| Compound | Space group | Case | Method | Remark | Calculated band gap [eV] | measured |
|---|---|---|---|---|---|---|
| CaPdSi | P4/nmm, tetragonal | - | SCAN | - | 0.0 | - |
| BaAu2Ga2 | I4/mmm, tetragonal | +2.25% uniaxial strain along [001], other dimensions held | vdW-DF-C09 | - | 0.0 | - |
| FePt2Ni | P4/mmm, tetragonal | -1.5% uniaxial strain along [001] | r²SCAN+rVV10 | - | 0.0 | - |
| indium(II) sulfide | Pnnm, orthorhombic | +1.6% biaxial strain in the (001) plane | HSE06 | doubtful: the result may owe much to the strain of another method's geometry | 2.2 | unstrained InS (Pnnm): band gap = 1.9 eV (single crystal, 300 K, optical measurements) |
| AgPbSb | F-43m | - | HSE06 | - | 0.0 | - |
| 1T-hafnium(IV) selenide | - | - | PBE0 | - | 2.0 | band gap = 1.1 eV |
| zinc metagermanate | Amm2, orthorhombic | +0.8% uniaxial strain along [010] | LDA | - | 1.4 | - |
| Mg2ZrPt3 | P4/mmm | - | r2SCAN | - | 0.0 | - |
| gallium(I) chloride | Cmcm, orthorhombic | +1.6% uniaxial strain along [001], other dimensions held | LDA (VWN) | - | 0.0 | - |
| tetragonal BaO2 | I4/mmm | -1.5% uniaxial strain along [110] | SCAN0 | - | 4.8 | - |
| Ag2HgPbS2Se2 | Fmm2, orthorhombic | - | optB88-vdW | - | 0.0 | - |
| Cu2ScInW4O16 | C2 | - | SCAN0 | - | 3.0 | - |
| GeSi7C2 | R3m, rhombohedral | -1% biaxial strain in the (0001) plane | HSE06 | - | 0.0 | - |
| InScTi2Ag2 | I4mm, tetragonal | - | HSE06 | - | 0.0 | - |
| Cd3ZnSeTe3 | R3m | - | r²SCAN+D3(BJ) | - | 0.9 | - |
| GaAl2N3 | P-3m1, trigonal | -1% uniaxial strain along [11-20] | B1WC | - | 4.2 | GaAl2N3 (alloy, P63mc): band gap = 4.87 eV (film, optical transmittance and reflectance) |
| CdZnSe2 | P-4m2 | - | HSE06 | - | 1.8 | CdZnSe2 (alloy, F-43m): band gap = 2.1 eV (experimental value quoted from Adachi's 2009 compilation) |
| Pd2In3 | P-3m1, trigonal | -1% uniaxial strain along [11-20] | HISS | - | 0.0 | - |
| ScW2Si2 | P4/mbm, tetragonal | - | HSE06 | - | 0.0 | - |
| CsNa2SbSeS3 | Cm, monoclinic | - | HSE06 | - | 3.2 | - |
| BaAu2SnTe2Se2 | C2, monoclinic | - | HSE06 | - | 1.4 | - |
| RhIn2 | Cmc2_1, orthorhombic | +1.5% uniaxial strain along [001] | HSE06 | - | 0.0 | - |
| Nb2Ti2CN2 | Imm2, orthorhombic | on the lattice of Nb2Mo2CN2 | PBEsol | - | 0.0 | - |
| cesium silicofluoride | Fm-3m, cubic | - | B3PW91 | - | 9.6 | - |